{"formula": "orthorhombic calcium hafnate", "sg": "Pnma", "xc": "r²SCAN", "BTE-calculated LTC along the a axis at 300 K using r2SCAN [W/(m K)]": 4.47, "lattice thermal conductivity along the b axis at 300 K (BTE, r2SCAN) [W/(m K)]": 5.04, "r2SCAN BTE lattice thermal conductivity along c at 300 K [W/(m K)]": 5.24, "Λ at κ_cum/κL = 0.5 (r2SCAN phonon BTE, 300 K) [nm]": 31.3, "isotope-pure κph at T = 300 K, averaged over directions (BTE, r2SCAN) [W/(m K)]": 4.95, "4-phonon to total scattering rate ratio for heat-carrying modes (phonon BTE, r2SCAN, 300 K) [%]": 10.0}
{"formula": "Sc4SeS5", "sg": "C2/m", "xc": "r²SCAN", "BTE-calculated LTC along the a axis at 300 K using r2SCAN [W/(m K)]": 4.66, "lattice thermal conductivity along the b axis at 300 K (BTE, r2SCAN) [W/(m K)]": 8.29, "r2SCAN BTE lattice thermal conductivity along c at 300 K [W/(m K)]": 2.99, "Λ at κ_cum/κL = 0.5 (r2SCAN phonon BTE, 300 K) [nm]": 26.6, "isotope-pure κph at T = 300 K, averaged over directions (BTE, r2SCAN) [W/(m K)]": 5.27, "4-phonon to total scattering rate ratio for heat-carrying modes (phonon BTE, r2SCAN, 300 K) [%]": 6.0}
{"formula": "AlMg2AgTe4", "sg": "I-42m", "xc": "r²SCAN", "BTE-calculated LTC along the a axis at 300 K using r2SCAN [W/(m K)]": 2.85, "lattice thermal conductivity along the b axis at 300 K (BTE, r2SCAN) [W/(m K)]": 2.85, "r2SCAN BTE lattice thermal conductivity along c at 300 K [W/(m K)]": 2.90, "Λ at κ_cum/κL = 0.5 (r2SCAN phonon BTE, 300 K) [nm]": 106.6, "isotope-pure κph at T = 300 K, averaged over directions (BTE, r2SCAN) [W/(m K)]": 2.90, "4-phonon to total scattering rate ratio for heat-carrying modes (phonon BTE, r2SCAN, 300 K) [%]": 23.0}
{"formula": "AlNa3As2", "sg": "Ibam", "xc": "r²SCAN", "BTE-calculated LTC along the a axis at 300 K using r2SCAN [W/(m K)]": 1.16, "lattice thermal conductivity along the b axis at 300 K (BTE, r2SCAN) [W/(m K)]": 1.22, "r2SCAN BTE lattice thermal conductivity along c at 300 K [W/(m K)]": 1.65, "Λ at κ_cum/κL = 0.5 (r2SCAN phonon BTE, 300 K) [nm]": 5.8, "isotope-pure κph at T = 300 K, averaged over directions (BTE, r2SCAN) [W/(m K)]": 1.34, "4-phonon to total scattering rate ratio for heat-carrying modes (phonon BTE, r2SCAN, 300 K) [%]": 16.0}
{"formula": "InHg2CuS4", "sg": "Pmn21", "xc": "r²SCAN", "remark": "without scattering by electrons", "BTE-calculated LTC along the a axis at 300 K using r2SCAN [W/(m K)]": 1.70, "lattice thermal conductivity along the b axis at 300 K (BTE, r2SCAN) [W/(m K)]": 0.96, "r2SCAN BTE lattice thermal conductivity along c at 300 K [W/(m K)]": 1.04, "isotope-pure κph at T = 300 K, averaged over directions (BTE, r2SCAN) [W/(m K)]": 1.24, "maximum directional lattice thermal conductivity at 300 K from the Boltzmann transport equation with r2SCAN [W/(m K)]": 1.70}
{"formula": "silver indium telluride", "sg": "I-42d", "xc": "r2SCAN+rVV10", "BTE-calculated LTC along the a axis at 300 K using r2SCAN [W/(m K)]": 1.51, "lattice thermal conductivity along the b axis at 300 K (BTE, r2SCAN) [W/(m K)]": 1.51, "r2SCAN BTE lattice thermal conductivity along c at 300 K [W/(m K)]": 1.67, "Λ at κ_cum/κL = 0.5 (r2SCAN phonon BTE, 300 K) [nm]": 85.4, "isotope-pure κph at T = 300 K, averaged over directions (BTE, r2SCAN) [W/(m K)]": 1.57, "4-phonon to total scattering rate ratio for heat-carrying modes (phonon BTE, r2SCAN, 300 K) [%]": 35.0, "experiment": "thermal conductivity = 2.05 W/(m K) (polycrystal, 295 K, laser flash), thermal conductivity = 1.55 W/(m K) (chalcopyrite)"}
{"formula": "Zn7MgO8", "sg": "Cm", "xc": "r²SCAN", "BTE-calculated LTC along the a axis at 300 K using r2SCAN [W/(m K)]": 28.10, "lattice thermal conductivity along the b axis at 300 K (BTE, r2SCAN) [W/(m K)]": 26.10, "r2SCAN BTE lattice thermal conductivity along c at 300 K [W/(m K)]": 28.24, "Λ at κ_cum/κL = 0.5 (r2SCAN phonon BTE, 300 K) [nm]": 155.6, "isotope-pure κph at T = 300 K, averaged over directions (BTE, r2SCAN) [W/(m K)]": 29.25, "4-phonon to total scattering rate ratio for heat-carrying modes (phonon BTE, r2SCAN, 300 K) [%]": 9.4}
{"formula": "CdMg2O3", "sg": "P-3m1", "xc": "r²SCAN", "BTE-calculated LTC along the a axis at 300 K using r2SCAN [W/(m K)]": 11.63, "lattice thermal conductivity along the b axis at 300 K (BTE, r2SCAN) [W/(m K)]": 11.63, "r2SCAN BTE lattice thermal conductivity along c at 300 K [W/(m K)]": 7.99, "Λ at κ_cum/κL = 0.5 (r2SCAN phonon BTE, 300 K) [nm]": 14.8, "isotope-pure κph at T = 300 K, averaged over directions (BTE, r2SCAN) [W/(m K)]": 10.76, "4-phonon to total scattering rate ratio for heat-carrying modes (phonon BTE, r2SCAN, 300 K) [%]": 7.2}
{"formula": "PtO2", "sg": "P63mc", "xc": "r2SCAN+rVV10", "BTE-calculated LTC along the a axis at 300 K using r2SCAN [W/(m K)]": 443.13, "lattice thermal conductivity along the b axis at 300 K (BTE, r2SCAN) [W/(m K)]": 443.13, "r2SCAN BTE lattice thermal conductivity along c at 300 K [W/(m K)]": 5.32, "Λ at κ_cum/κL = 0.5 (r2SCAN phonon BTE, 300 K) [nm]": 380.7, "isotope-pure κph at T = 300 K, averaged over directions (BTE, r2SCAN) [W/(m K)]": 320.63, "4-phonon to total scattering rate ratio for heat-carrying modes (phonon BTE, r2SCAN, 300 K) [%]": 6.1}
{"formula": "Sc4GeTe4", "sg": "C2/m", "xc": "r²SCAN", "remark": "without scattering by electrons", "BTE-calculated LTC along the a axis at 300 K using r2SCAN [W/(m K)]": 3.87, "lattice thermal conductivity along the b axis at 300 K (BTE, r2SCAN) [W/(m K)]": 6.24, "r2SCAN BTE lattice thermal conductivity along c at 300 K [W/(m K)]": 3.80, "isotope-pure κph at T = 300 K, averaged over directions (BTE, r2SCAN) [W/(m K)]": 4.73, "maximum directional lattice thermal conductivity at 300 K from the Boltzmann transport equation with r2SCAN [W/(m K)]": 6.24}
{"formula": "In2Ba5Sb6", "sg": "Pbam", "xc": "r2SCAN+rVV10", "BTE-calculated LTC along the a axis at 300 K using r2SCAN [W/(m K)]": 1.18, "lattice thermal conductivity along the b axis at 300 K (BTE, r2SCAN) [W/(m K)]": 0.88, "r2SCAN BTE lattice thermal conductivity along c at 300 K [W/(m K)]": 1.60, "Λ at κ_cum/κL = 0.5 (r2SCAN phonon BTE, 300 K) [nm]": 26.5, "isotope-pure κph at T = 300 K, averaged over directions (BTE, r2SCAN) [W/(m K)]": 1.22, "4-phonon to total scattering rate ratio for heat-carrying modes (phonon BTE, r2SCAN, 300 K) [%]": 5.5}
{"formula": "Zn4TeSe3", "sg": "R3m", "xc": "r²SCAN", "BTE-calculated LTC along the a axis at 300 K using r2SCAN [W/(m K)]": 12.35, "lattice thermal conductivity along the b axis at 300 K (BTE, r2SCAN) [W/(m K)]": 12.35, "r2SCAN BTE lattice thermal conductivity along c at 300 K [W/(m K)]": 9.80, "Λ at κ_cum/κL = 0.5 (r2SCAN phonon BTE, 300 K) [nm]": 108.3, "isotope-pure κph at T = 300 K, averaged over directions (BTE, r2SCAN) [W/(m K)]": 12.04, "4-phonon to total scattering rate ratio for heat-carrying modes (phonon BTE, r2SCAN, 300 K) [%]": 16.2}
{"formula": "Sr3Al2As4", "sg": "C2/c", "xc": "r²SCAN", "BTE-calculated LTC along the a axis at 300 K using r2SCAN [W/(m K)]": 1.85, "lattice thermal conductivity along the b axis at 300 K (BTE, r2SCAN) [W/(m K)]": 1.94, "r2SCAN BTE lattice thermal conductivity along c at 300 K [W/(m K)]": 1.54, "Λ at κ_cum/κL = 0.5 (r2SCAN phonon BTE, 300 K) [nm]": 31.8, "isotope-pure κph at T = 300 K, averaged over directions (BTE, r2SCAN) [W/(m K)]": 1.78, "4-phonon to total scattering rate ratio for heat-carrying modes (phonon BTE, r2SCAN, 300 K) [%]": 11.0}
{"formula": "half-Heusler titanium nickel tin", "xc": "r2SCAN+rVV10", "BTE-calculated LTC along the a axis at 300 K using r2SCAN [W/(m K)]": 18.60, "lattice thermal conductivity along the b axis at 300 K (BTE, r2SCAN) [W/(m K)]": 18.60, "r2SCAN BTE lattice thermal conductivity along c at 300 K [W/(m K)]": 18.60, "Λ at κ_cum/κL = 0.5 (r2SCAN phonon BTE, 300 K) [nm]": 107.2, "isotope-pure κph at T = 300 K, averaged over directions (BTE, r2SCAN) [W/(m K)]": 19.69, "4-phonon to total scattering rate ratio for heat-carrying modes (phonon BTE, r2SCAN, 300 K) [%]": 3.1, "experiment": "thermal conductivity = 9.3 W/(m K) (half-Heusler, 298 K), thermal conductivity = 6.9 W/(m K) (half-Heusler, 298 K, cast, lattice part, electronic part subtracted by Wiedemann-Franz)"}
{"formula": "BaNb2O11As2", "sg": "R-3c", "xc": "r²SCAN", "BTE-calculated LTC along the a axis at 300 K using r2SCAN [W/(m K)]": 1.36, "lattice thermal conductivity along the b axis at 300 K (BTE, r2SCAN) [W/(m K)]": 1.36, "r2SCAN BTE lattice thermal conductivity along c at 300 K [W/(m K)]": 1.05, "Λ at κ_cum/κL = 0.5 (r2SCAN phonon BTE, 300 K) [nm]": 1.7, "isotope-pure κph at T = 300 K, averaged over directions (BTE, r2SCAN) [W/(m K)]": 1.26, "4-phonon to total scattering rate ratio for heat-carrying modes (phonon BTE, r2SCAN, 300 K) [%]": 21.7}
{"formula": "IrLa6O12", "sg": "R-3", "xc": "r²SCAN", "remark": "without scattering by spins", "BTE-calculated LTC along the a axis at 300 K using r2SCAN [W/(m K)]": 3.72, "lattice thermal conductivity along the b axis at 300 K (BTE, r2SCAN) [W/(m K)]": 3.72, "r2SCAN BTE lattice thermal conductivity along c at 300 K [W/(m K)]": 4.65, "isotope-pure κph at T = 300 K, averaged over directions (BTE, r2SCAN) [W/(m K)]": 4.03, "maximum directional lattice thermal conductivity at 300 K from the Boltzmann transport equation with r2SCAN [W/(m K)]": 4.65}
{"formula": "painite (CaAl9ZrO18B)", "xc": "r²SCAN", "BTE-calculated LTC along the a axis at 300 K using r2SCAN [W/(m K)]": 5.43, "lattice thermal conductivity along the b axis at 300 K (BTE, r2SCAN) [W/(m K)]": 5.43, "r2SCAN BTE lattice thermal conductivity along c at 300 K [W/(m K)]": 8.46, "Λ at κ_cum/κL = 0.5 (r2SCAN phonon BTE, 300 K) [nm]": 30.0, "isotope-pure κph at T = 300 K, averaged over directions (BTE, r2SCAN) [W/(m K)]": 6.55, "4-phonon to total scattering rate ratio for heat-carrying modes (phonon BTE, r2SCAN, 300 K) [%]": 3.8}
{"formula": "zinc-blende MgSe", "sg": "F-43m", "xc": "r²SCAN", "BTE-calculated LTC along the a axis at 300 K using r2SCAN [W/(m K)]": 26.86, "lattice thermal conductivity along the b axis at 300 K (BTE, r2SCAN) [W/(m K)]": 26.86, "r2SCAN BTE lattice thermal conductivity along c at 300 K [W/(m K)]": 26.86, "Λ at κ_cum/κL = 0.5 (r2SCAN phonon BTE, 300 K) [nm]": 89.1, "isotope-pure κph at T = 300 K, averaged over directions (BTE, r2SCAN) [W/(m K)]": 29.81, "4-phonon to total scattering rate ratio for heat-carrying modes (phonon BTE, r2SCAN, 300 K) [%]": 15.8}
{"formula": "BeMgSi2As4", "sg": "I-4", "xc": "r²SCAN", "BTE-calculated LTC along the a axis at 300 K using r2SCAN [W/(m K)]": 30.64, "lattice thermal conductivity along the b axis at 300 K (BTE, r2SCAN) [W/(m K)]": 30.64, "r2SCAN BTE lattice thermal conductivity along c at 300 K [W/(m K)]": 30.54, "Λ at κ_cum/κL = 0.5 (r2SCAN phonon BTE, 300 K) [nm]": 201.5, "isotope-pure κph at T = 300 K, averaged over directions (BTE, r2SCAN) [W/(m K)]": 30.91, "4-phonon to total scattering rate ratio for heat-carrying modes (phonon BTE, r2SCAN, 300 K) [%]": 9.8}
{"formula": "In2CS", "sg": "I-42d", "xc": "r²SCAN", "BTE-calculated LTC along the a axis at 300 K using r2SCAN [W/(m K)]": 14.96, "lattice thermal conductivity along the b axis at 300 K (BTE, r2SCAN) [W/(m K)]": 14.96, "r2SCAN BTE lattice thermal conductivity along c at 300 K [W/(m K)]": 16.65, "Λ at κ_cum/κL = 0.5 (r2SCAN phonon BTE, 300 K) [nm]": 195.6, "isotope-pure κph at T = 300 K, averaged over directions (BTE, r2SCAN) [W/(m K)]": 15.62, "4-phonon to total scattering rate ratio for heat-carrying modes (phonon BTE, r2SCAN, 300 K) [%]": 9.1}
{"formula": "Zn3Rb2SiP4", "sg": "C222", "xc": "r2SCAN+rVV10", "BTE-calculated LTC along the a axis at 300 K using r2SCAN [W/(m K)]": 2.26, "lattice thermal conductivity along the b axis at 300 K (BTE, r2SCAN) [W/(m K)]": 1.30, "r2SCAN BTE lattice thermal conductivity along c at 300 K [W/(m K)]": 2.24, "Λ at κ_cum/κL = 0.5 (r2SCAN phonon BTE, 300 K) [nm]": 19.7, "isotope-pure κph at T = 300 K, averaged over directions (BTE, r2SCAN) [W/(m K)]": 1.96, "4-phonon to total scattering rate ratio for heat-carrying modes (phonon BTE, r2SCAN, 300 K) [%]": 13.9}
{"formula": "BeZnSn2As4", "sg": "I-42m", "xc": "r2SCAN+rVV10", "BTE-calculated LTC along the a axis at 300 K using r2SCAN [W/(m K)]": 21.88, "lattice thermal conductivity along the b axis at 300 K (BTE, r2SCAN) [W/(m K)]": 21.88, "r2SCAN BTE lattice thermal conductivity along c at 300 K [W/(m K)]": 17.68, "Λ at κ_cum/κL = 0.5 (r2SCAN phonon BTE, 300 K) [nm]": 216.5, "isotope-pure κph at T = 300 K, averaged over directions (BTE, r2SCAN) [W/(m K)]": 21.58, "4-phonon to total scattering rate ratio for heat-carrying modes (phonon BTE, r2SCAN, 300 K) [%]": 10.0}
{"formula": "BeAg2SiTe4", "sg": "I-4", "xc": "r²SCAN", "BTE-calculated LTC along the a axis at 300 K using r2SCAN [W/(m K)]": 1.66, "lattice thermal conductivity along the b axis at 300 K (BTE, r2SCAN) [W/(m K)]": 1.66, "r2SCAN BTE lattice thermal conductivity along c at 300 K [W/(m K)]": 1.42, "Λ at κ_cum/κL = 0.5 (r2SCAN phonon BTE, 300 K) [nm]": 57.8, "isotope-pure κph at T = 300 K, averaged over directions (BTE, r2SCAN) [W/(m K)]": 1.60, "4-phonon to total scattering rate ratio for heat-carrying modes (phonon BTE, r2SCAN, 300 K) [%]": 19.5}
{"formula": "GaInAg2O4", "sg": "P-3m1", "xc": "r²SCAN", "BTE-calculated LTC along the a axis at 300 K using r2SCAN [W/(m K)]": 11.34, "lattice thermal conductivity along the b axis at 300 K (BTE, r2SCAN) [W/(m K)]": 11.34, "r2SCAN BTE lattice thermal conductivity along c at 300 K [W/(m K)]": 17.68, "Λ at κ_cum/κL = 0.5 (r2SCAN phonon BTE, 300 K) [nm]": 49.4, "isotope-pure κph at T = 300 K, averaged over directions (BTE, r2SCAN) [W/(m K)]": 13.56, "4-phonon to total scattering rate ratio for heat-carrying modes (phonon BTE, r2SCAN, 300 K) [%]": 13.2}
{"formula": "Cd4CaTe5", "sg": "I-4m2", "xc": "r2SCAN+rVV10", "BTE-calculated LTC along the a axis at 300 K using r2SCAN [W/(m K)]": 1.96, "lattice thermal conductivity along the b axis at 300 K (BTE, r2SCAN) [W/(m K)]": 1.96, "r2SCAN BTE lattice thermal conductivity along c at 300 K [W/(m K)]": 0.74, "Λ at κ_cum/κL = 0.5 (r2SCAN phonon BTE, 300 K) [nm]": 14.0, "isotope-pure κph at T = 300 K, averaged over directions (BTE, r2SCAN) [W/(m K)]": 1.56, "4-phonon to total scattering rate ratio for heat-carrying modes (phonon BTE, r2SCAN, 300 K) [%]": 25.2}
{"formula": "Zn3Se2S", "sg": "Cc", "xc": "r2SCAN+rVV10", "BTE-calculated LTC along the a axis at 300 K using r2SCAN [W/(m K)]": 15.38, "lattice thermal conductivity along the b axis at 300 K (BTE, r2SCAN) [W/(m K)]": 14.17, "r2SCAN BTE lattice thermal conductivity along c at 300 K [W/(m K)]": 15.95, "Λ at κ_cum/κL = 0.5 (r2SCAN phonon BTE, 300 K) [nm]": 274.3, "isotope-pure κph at T = 300 K, averaged over directions (BTE, r2SCAN) [W/(m K)]": 15.67, "4-phonon to total scattering rate ratio for heat-carrying modes (phonon BTE, r2SCAN, 300 K) [%]": 14.0}
{"formula": "Zn2TeSe", "sg": "P-4m2", "xc": "r²SCAN", "BTE-calculated LTC along the a axis at 300 K using r2SCAN [W/(m K)]": 12.91, "lattice thermal conductivity along the b axis at 300 K (BTE, r2SCAN) [W/(m K)]": 12.91, "r2SCAN BTE lattice thermal conductivity along c at 300 K [W/(m K)]": 11.79, "Λ at κ_cum/κL = 0.5 (r2SCAN phonon BTE, 300 K) [nm]": 124.2, "isotope-pure κph at T = 300 K, averaged over directions (BTE, r2SCAN) [W/(m K)]": 13.05, "4-phonon to total scattering rate ratio for heat-carrying modes (phonon BTE, r2SCAN, 300 K) [%]": 16.5}
{"formula": "hafnium tungstate", "sg": "C2/m", "xc": "r2SCAN+rVV10", "BTE-calculated LTC along the a axis at 300 K using r2SCAN [W/(m K)]": 4.40, "lattice thermal conductivity along the b axis at 300 K (BTE, r2SCAN) [W/(m K)]": 4.55, "r2SCAN BTE lattice thermal conductivity along c at 300 K [W/(m K)]": 2.18, "Λ at κ_cum/κL = 0.5 (r2SCAN phonon BTE, 300 K) [nm]": 19.6, "isotope-pure κph at T = 300 K, averaged over directions (BTE, r2SCAN) [W/(m K)]": 3.77, "4-phonon to total scattering rate ratio for heat-carrying modes (phonon BTE, r2SCAN, 300 K) [%]": 12.6}
{"formula": "GdBaCl5", "sg": "C2/c", "xc": "r2SCAN+rVV10", "remark": "without scattering by spins", "BTE-calculated LTC along the a axis at 300 K using r2SCAN [W/(m K)]": 1.01, "lattice thermal conductivity along the b axis at 300 K (BTE, r2SCAN) [W/(m K)]": 0.68, "r2SCAN BTE lattice thermal conductivity along c at 300 K [W/(m K)]": 1.04, "isotope-pure κph at T = 300 K, averaged over directions (BTE, r2SCAN) [W/(m K)]": 0.92, "maximum directional lattice thermal conductivity at 300 K from the Boltzmann transport equation with r2SCAN [W/(m K)]": 1.24}
{"formula": "AlBi3S6", "sg": "Cmc21", "xc": "r2SCAN+rVV10", "BTE-calculated LTC along the a axis at 300 K using r2SCAN [W/(m K)]": 0.63, "lattice thermal conductivity along the b axis at 300 K (BTE, r2SCAN) [W/(m K)]": 0.51, "r2SCAN BTE lattice thermal conductivity along c at 300 K [W/(m K)]": 0.76, "Λ at κ_cum/κL = 0.5 (r2SCAN phonon BTE, 300 K) [nm]": 5.6, "isotope-pure κph at T = 300 K, averaged over directions (BTE, r2SCAN) [W/(m K)]": 0.64, "4-phonon to total scattering rate ratio for heat-carrying modes (phonon BTE, r2SCAN, 300 K) [%]": 23.7}
{"formula": "lanthanum orthoantimonate", "sg": "P21/c", "xc": "r²SCAN", "BTE-calculated LTC along the a axis at 300 K using r2SCAN [W/(m K)]": 3.09, "lattice thermal conductivity along the b axis at 300 K (BTE, r2SCAN) [W/(m K)]": 4.82, "r2SCAN BTE lattice thermal conductivity along c at 300 K [W/(m K)]": 5.23, "Λ at κ_cum/κL = 0.5 (r2SCAN phonon BTE, 300 K) [nm]": 37.8, "isotope-pure κph at T = 300 K, averaged over directions (BTE, r2SCAN) [W/(m K)]": 4.39, "4-phonon to total scattering rate ratio for heat-carrying modes (phonon BTE, r2SCAN, 300 K) [%]": 8.4}
{"formula": "HgInPSe", "sg": "R3m", "xc": "r2SCAN+rVV10", "BTE-calculated LTC along the a axis at 300 K using r2SCAN [W/(m K)]": 2.20, "lattice thermal conductivity along the b axis at 300 K (BTE, r2SCAN) [W/(m K)]": 2.20, "r2SCAN BTE lattice thermal conductivity along c at 300 K [W/(m K)]": 1.13, "Λ at κ_cum/κL = 0.5 (r2SCAN phonon BTE, 300 K) [nm]": 12.9, "isotope-pure κph at T = 300 K, averaged over directions (BTE, r2SCAN) [W/(m K)]": 1.85, "4-phonon to total scattering rate ratio for heat-carrying modes (phonon BTE, r2SCAN, 300 K) [%]": 35.3}